Compound, Symmetry, System, Method, Remark, Result, experiment
GST124, "R3m, no. 160", "Zn dopant on a Ge site, substitution level 1/4", MACE-MPA-0 (machine-learned potential), doubtful: it includes the strain energy of another functional's geometry, ΔE_sub -0.4 eV, -
magnesium acetylide, "P4₂/mnm, no. 136", "Ir dopant on a Mg site, substitution level 1/16", DFT (LDA), doubtful: it includes the strain energy of another functional's geometry, ΔE_sub 2.6 eV, -
Rh2Ni3, Immm, -, DFT-r2SCAN, -, calculated band gap 0.0 eV, -
PtNb₂S₄Se₂, "C2/m, no. 12", "neutral Pt on the S site (next to 3 Nb), 27 atoms/cell", r²SCAN+rVV10, -, average outward displacement of the defect's nearest neighbors -0.010 Å; displacement d_max of the most displaced host atom 0.055 Å, -
W₂S₃, "P2₁/m, no. 11", -, DFT-r2SCAN, -, ΔE_f -0.6 eV/atom, -
CoPt₂Ni, "Pmm2, no. 25", -, DFT-PBEsol, -, density of states N(E) averaged over approximately E_F ± 0.2 eV 1.137 states/eV per atom; ⟨v_F⟩ 2.962 10⁵ m/s; spin polarization near the Fermi level -56.12 %; Hill-averaged shear modulus G_H 99.13 GPa; VRH-averaged elastic modulus E 263.2 GPa; largest on-site spin moment 1.921 μB, -
antifluorite Na2Se, Fm-3m, "neutral H interstitial, 24-atom cell", WC, -, total magnetic moment per cell 1 μB; largest on-site spin moment 0.349 μB, -
TaRuCoAl, "F-43m, no. 216", "Zn dopant on an Al site, substitution level 1/8", DFT-r2SCAN, -, density of states N(E) averaged over approximately E_F ± 0.4 eV 0.337 states/eV per atom; spin polarization near the Fermi level 95.22 %; total magnetic moment per cell 7 μB; largest on-site spin moment 1.131 μB, -
PoSbBr, "P3m1, no. 156", -, rVV10, -, elastic tensor component C44 18.51 GPa; ν_H 0.289, -
MnFeZrSi₂, "I-4m2, no. 119", "Mo dopant on a Zr site, substitution level 1/5", DFT-r2SCAN, -, lattice parameter along the a axis 3.659 Å; c-axis lattice parameter 10.61 Å; average nearest-neighbor distance at the 16-coordinate dopant site 3.014 Å; relative change in volume per atom -1.394 %, -
Ru₃Pd₄, "C2/m, no. 12", -, BEEF-vdW, -, density of states N(E) averaged over approximately E_F ± 0.4 eV 1.344 states/eV per atom, -
BaIn₄Sb₂, "C2/m, no. 12", -, PET-MAD-S 1.6 (machine-learned potential), -, atomic volume 31 Å3/atom, -
Ta7Mo, I4/mmm, "(100) surface, 11.5 Å film", TM, -, work function 4.8 eV, -
Ba₃IrC₃N₃ (0001), "P6₃/m, no. 176", 5.7 Å thick film, DFT-PBEsol, -, ionization potential 2.2 eV, -
Ti₂VO₆, "P4₂/mnm, no. 136", -, OFR2, -, largest on-site spin moment 0.878 μB, -
Mo₂SSe₂Te, "Cm, no. 8", "2D sheet, number of layers: 1", HISS, -, calculated band gap 2.0 eV, -
Sc₂TiNbGe₂ (001), "P-4m2, no. 115", 7.3 Å thick film, DFT (LDA), -, density of states N(E) averaged over approximately E_F ± 0.2 eV 0.618 states/eV per atom, -
Ag₂Se₃STa₂O₁₄, "Pm, no. 6", -, HSE06+D3, -, atomic volume 14 Å3/atom, -
La₄PSb₂As, "Cmmm, no. 65", -, DFT (LDA), doubtful: it includes the strain energy of another functional's geometry, energy relative to the composition-weighted average of La₄PAs₃ and La₄PSb₃ in their Cmmm forms 45.74 meV per atom, -
CoAuSn4, R-3m, -, DFT-PBEsol, -, atomic volume 22 Å3/atom, -
MgZnGeSiO6, Cc, -, MACE-MPA-0+D3(BJ) (machine-learned potential), -, atomic volume 11 Å3/atom, -
AgZn₂AlSe₄ (100), "I-42m, no. 121", 5.8 Å thick film, DFT-HSE06, -, calculated band gap 2.2 eV, -
3C-silver, -, -, DFT-r2SCAN, doubtful, density of states N(E) averaged over approximately E_F ± 0.4 eV 0.286 states/eV per atom, -
CsCl-type CaPd (110), -, 12.3 Å thick film, DFT-r2SCAN, -, mean nearest-neighbour distance 2.951 Å; height difference between the highest and lowest nuclei in the film 10.12 Å; shortest interatomic distance 2.865 Å, -
BaPd₂P₄, "I4/mmm, no. 139", "S dopant on a P site, substitution level 1/16", r²SCAN+D3(BJ), -, density of states N(E) averaged over approximately E_F ± 0.4 eV 0.249 states/eV per atom, -
W₄Mn, "I4/m, no. 87", -, PBEsol+DMFT, -, largest local d moment surviving at long times in the paramagnet 1.324 μB; max. instantaneous d moment 2.338 μB; quasiparticle mass enhancement factor m*/m_b 1.928, -
copper(I) tetracyanoborate, "P-43m, no. 215", "F dopant on a C site, substitution level 1/16", DFT-PBEsol, -, mean nearest-neighbor distance d_NN of the dopant site 1.353 Å; relative change in volume per atom 3.329 %, -
Mn2Fe3Pt3Ni8, Pm, -, SOGGA, -, density of states N(E) averaged over approximately E_F ± 0.4 eV 0.991 states/eV per atom; spin polarization near the Fermi level -20.38 %; largest on-site spin moment 3.320 μB, -
In7P4As2Sb, Cm, "neutral In vacancy (site 6 of 7), 42-atom cell", DFT-r2SCAN, -, calculated energy gap between occupied and unoccupied states 0.000 eV, -
Mg2ScZn, I4/mmm, "(100) surface, 11.3 Å film", SOGGA, -, work function 3.7 eV, -
yttrium disilicide, -, "(110)-oriented film, ≈8-Å-thick layer", HISS+SOC, -, calculated band gap 0.0 eV, -
CsCl-type LaAg (110), "Pm-3m, no. 221", 13.3 Å thick film, MS0, -, calculated band gap 0.0 eV, "bulk LaAg (Pm-3m): band gap 0 eV (a metal, no gap)"